DFT results

1. HgCr2S4 in Fd-3m: r²SCAN+rVV10 lattice parameter a 10.253 Å [observed: a = 10.237 Å (spinel)]
2. chalcopyrite zinc germanium arsenide: vdW-DF3-opt2 lattice parameter a 5.704 Å, unit-cell parameter c 11.276 Å [observed: a = 5.67, c = 11.15 Å]